Calculated properties

Crystal, Symmetry, System, experiment, Theory, Result
Mg2GeS4, Fd-3m, -, -, PBEsol, volume per atom 19.4 Å³/atom
In5Mg3Ni4, P-43m, -, -, SOGGA, volume per atom 18.7 Å³/atom
SbSBr, C2/m, at 4 GPa, SbSBr (Pnma) at ambient pressure: volume = 26.75 Å³/atom (diffraction), r2SCAN+rVV10, volume per atom 24.1 Å³/atom
POF, P21, -, -, rVV10, theoretical E_g 3.89 eV
Al3Cu3NbTa, P4mm, -, -, AM05, theoretical E_g 0.00 eV
Sn2Si7C, R3m, "+1.5% biaxial strain in the (0001) plane, other dimensions held", -, LDA, "density of states within about 0.2 eV of the Fermi energy 0.102 states/eV per atom; strain energy per atom 5.704 meV atom⁻¹; average in-plane normal stress (+ tensile, − compressive) 3.037 GPa"
SbNO, Cc, -, -, PET-OMat-S (machine-learned potential), volume per atom 21.0 Å³/atom
C40 CrSi2, -, -2.4% uniaxial strain along [0001], "unstrained CrSi2 (C40 hexagonal, P6222): band gap = 0.35 eV (indirect)", HSE06, theoretical E_g 1.20 eV
AlB2-type MgB2, P6/mmm, -, formation enthalpy = -51.5 kJ/mol (calorimetry), r2SCAN, formation energy -0.18 eV atom⁻¹
Ti2CN4, P-3m1, -, -, HLE17, theoretical minimum direct energy gap 1.494 eV
ZnAu2Al, P4/mmm, -, -, LDA, density of states within about 0.2 eV of the Fermi energy 0.232 states/eV per atom; ⟨v_F⟩ 11.87 10⁵ m/s
InAl3As4, P3m1, -, -, SOGGA, theoretical minimum direct energy gap 1.012 eV
delafossite InAgO2, R-3m, "+2% uniaxial strain along [11-20], other dimensions held", "unstrained InAgO2 (3-layer polytype, R-3m): smallest direct gap = 3.0 eV (powder, diffuse reflectance)", HSE06, theoretical minimum direct energy gap 2.542 eV
orthorhombic YLaO3, -, at 6 GPa, -, PET-OMAD-S (machine-learned potential), volume per atom 14.6 Å³/atom
B5N4Sb, I-4, -, -, RS-DDH, theoretical minimum direct energy gap 4.040 eV
BiRbSe2, R-3m, -, -, r2SCAN, electron effective mass 0.20 m_0